Computed values

## AlCu₂Ba in #166
r²SCAN results
DOS near E_F (about ±0.2 eV): 0.495 states/eV per atom
average electron speed at the Fermi level: 5.970 10⁵ m/s

## MoCu4 in I4/m
GGA-PBEsol results
V/N: 12.2 A^3/atom

## Sn₂Ni₂PbO₇ in #139
PBEsol+U results
remark: not the ground state
net spin moment: 0.33 μB per atom

## galena (lead sulfide), biaxially strained by -2% in the (111) plane
r²SCAN results
remark: without LO-TO splitting
maximum zone-center phonon frequency (no LO-TO splitting): 69 cm-1
lab value: unstrained PbS (Fm-3m): highest zone-centre phonon = 65 cm⁻¹ (at 300 K)

## Cu₂Sc₃ in #139, at p = 4 GPa
HSEsol results
V/N: 17.8 A^3/atom

## CuNbB in #189
MS1 results
remark: doubtful: it includes the strain energy of another functional's geometry
E_f: -0.22 eV atom⁻¹

## TiAl3-type Pt₃V
r²SCAN+SOC results
net spin moment: 0.27 μB per atom
lab value: saturation moment per atom = 0.025 μB (4.2 K, high-field magnetization to 150 kOe)

## Ru (ruthenium), +1% uniaxial deformation along [1-100]
MS-PBEl results
theoretical energy gap: 0.00 eV
lab value: unstrained Ru (P63/mmc): band gap = 0 eV (a metal, no gap)